First-principles data

indium niobate [Cmmm, #65] by DFT-PBE → volume per atom 12.8 A^3/atom; vs experimental value: InNbO4 (P2/c): volume = 11.96 Å³/atom (diffraction)
P4Si3 [P63/m, #176], external pressure of 2 GPa by DFT-PBE → volume per atom 21.3 A^3/atom
hcp Ru [P63/mmc] by vdW-DF-cx → volume per atom 13.4 A^3/atom; vs experimental value: volume = 13.55 Å³/atom (diffraction)
tetragonal Ba122, +1% isotropic strain within the (001) plane by PET-OMAD-S (machine-learned potential) → volume per atom 19.1 A^3/atom; vs experimental value: unstrained BaFe2As2 (I4/mmm): volume = 20.43 Å³/atom (293 K, diffraction)
ZrSn3S8 [R-3m], +3% biaxial strain in the (0001) plane by DFT-PBEsol → volume per atom 24.1 A^3/atom
NbO6YZn2 [Cc, #9] by DFT-PBE → volume per atom 13.5 A^3/atom
AlN6Sc5 [C2/m, #12] by PET-MAD-S 1.6+D3(BJ) (machine-learned potential) → volume per atom 10.7 A^3/atom
InKSn [F-43m, #216] by DFT-PBE → volume per atom 34.5 A^3/atom
NbW2Mo [Pm], +0.75% uniaxial strain along [100] by PET-MAD-S 1.6 (machine-learned potential) → volume per atom 16.4 A^3/atom
ordered Sr0.5Ca0.5RuO3 [P4/mmm, #123] by DFT-PBE → volume per atom 12.3 A^3/atom
AsPPbRu [P3m1, #156] by DFT-PBEsol → volume per atom 23.0 A^3/atom
ordered BaZr0.5Ti0.5O3 [P4/mmm, #123], external pressure of 2.5 GPa by rigid-ion Morse (force field) → volume per atom 13.7 A^3/atom